vacancy-ordered double perovskite Rb<sub>2</sub>ZrCl<sub>6</sub>
functional: r2SCAN+rVV10
volume per atom: 28 Å³/atom
experimental value: volume = 29.29 Å³/atom (diffraction)

NiIrCuSn [F-43m]
functional: r2SCAN
average QTAIM atomic volume of Ni: 11.9 Å^3
average QTAIM atomic volume of Ir: 19.1 Å^3
average QTAIM atomic volume of Cu: 11.0 Å^3
average QTAIM atomic volume of Sn: 14.4 Å^3

BaAgMgF6 [C2/m]
functional: r2SCAN
second-order elastic constant C<sub>44</sub>: 25.8 GPa
second-order elastic constant C<sub>55</sub>: 32.9 GPa
second-order elastic constant C<sub>66</sub>: 28.5 GPa
second-order elastic constant C<sub>15</sub>: -3.3 GPa
second-order elastic constant C<sub>25</sub>: -4.7 GPa
second-order elastic constant C<sub>35</sub>: -1.6 GPa

CrIrF<sub>6</sub> [R-3]
functional: r2SCAN+U
T<sub>C</sub>: 15 K
mean-field ordering temperature: 18 K
T<sub>CW</sub>: 18 K
magnon band width: 4.8 meV
stiffness constant D in the magnon dispersion E = Dq²: 20 meV Å²
micromagnetic exchange stiffness: 0.26 pJ/m